Calculated properties

* Nb$_3$MoS$_8$ (space group R3m): HSE06+D3(BJ) bulk modulus 67 GPa
* MgCdSn$_2$As$_4$ (space group I$\bar{4}$): HLE16 theoretical band gap 0.46 eV
* Mg$_2$Zn$_3$SeTe$_4$ (space group R3m): PBEsol hole mass (harmonic mean over directions) 0.262 m_e, shear modulus (Hill average) 18.87 GPa, Young's modulus (Hill average) 49.81 GPa, elastic constant C11 76.79 GPa, elastic constant C12 33.07 GPa
* PtGe (space group P3m1), on the lattice of SnGe: r2SCAN density of states within about 0.2 eV of the Fermi level 0.741 states/eV per atom
* La$_2$PdCuGe$_2$ (space group P$\bar{6}$m2): r2SCAN density of states within about 0.2 eV of the Fermi level 0.488 states/eV per atom
* SbS (space group P$\bar{3}$m1), applied [11$\bar{2}$0]–[0001] shear of +0.75%: r2SCAN+D3(BJ) lowest optical phonon at the zone centre (negative if imaginary) 14.73 cm⁻¹
* SrRh$_2$SiAs (space group I4mm): PET-OMAD-S (machine-learned potential) bulk modulus 97 GPa
* V2Ru2Co3Pt (space group Fmmm): SevenNet-l3i5 (machine-learned potential) shear modulus (Hill average) 81.99 GPa, Young's modulus (Hill average) 222.1 GPa, highest zone-centre vibration of the computed cell 282.3 cm⁻¹, energy of mixing from VRuPt2 and VRuCo2 in the P4/mmm structure 7.430 meV/atom, Poisson's ratio (Hill average) 0.354, longitudinal speed of sound in a polycrystal 5.736 km/s
* SrNi$_2$Al (space group R$\bar{3}$m): PET-OMat-S (machine-learned potential) (remark: without LO-TO splitting) highest zone-center phonon frequency 354 cm⁻¹
* Cs$_2$SeF$_2$Cl$_4$ (space group I4/mmm), +2.25% uniaxial strain parallel to [110]: DD-RSH-CAM theoretical band gap 4.94 eV
* AlY$_2$Sc (space group P4/mmm): HSE06 density of states within about 0.2 eV of the Fermi level 0.891 states/eV per atom, mean Fermi velocity 2.712 10⁵ m/s
* wurtzite AlP (space group P6$_3$mc), under 1.5 GPa: HSE06 theoretical smallest direct gap 3.302 eV [experiment: AlP (phase not stated) at ambient pressure: smallest direct gap = 3.62 eV (77 K)]
* CdInAlO$_4$ (space group Imma): SCAN0 theoretical band gap 4.07 eV
* skutterudite IrSb$_3$: r2SCAN (remark: without LO-TO splitting) highest zone-center phonon frequency 210 cm⁻¹
* Cs$_2$HgFBr$_3$ (space group Immm): PBEsol volume 33.6 Å³ per atom
* Al5PAsSb3 (space group R3m): SevenNet-0 (machine-learned potential) lowest optical phonon at the zone centre (negative if imaginary) 36.71 cm⁻¹
* Sr4Sc4In3Ga (space group I4mm), -1% uniaxial strain along [110]: PET-OMat-S (machine-learned potential) volume 31.5 Å³ per atom
* InBi (space group P4/nmm), +2.4% biaxial strain in the (001) plane: r2SCAN (remark: doubtful: it relaxed to a cell whose proportions differ from the given one's by over 8%) volume 31.8 Å³ per atom [experiment: unstrained InBi (P4/nmm): volume = 29.88 Å³/atom (diffraction)]
* BaLaCa2Pt (space group P4/mmm), on the lattice of BaSrCa2Pt: PBEsol resistivity from phonons at 300 K (in the basal plane) 51.10 μΩ cm, resistivity from phonons at 300 K (along c) 43.18 μΩ cm, electron-phonon coupling constant λ 0.287, electrons' mean free path at 300 K 6.273 nm
* Zr2AgGa (space group P4/mmm): RPA@r2SCAN formation energy -0.33 eV per atom
* YLu$_2$F$_3$Br$_6$ (space group C2/m), -0.5% uniaxial strain parallel to [001]: r2SCAN-L theoretical smallest direct gap 4.078 eV
* ScPtSn (space group P6$_3$mc): HSE06 (remark: doubtful) density of states within about 0.2 eV of the Fermi level 0.493 states/eV per atom
* AgHg$_2$AlTe$_4$ (space group I$\bar{4}$2m), under 1.5 GPa: PET-OMat-S (machine-learned potential) volume 32.8 Å³ per atom
* tetragonal AcBaIO2 (space group I4mm): r2SCAN static dielectric constant 12.5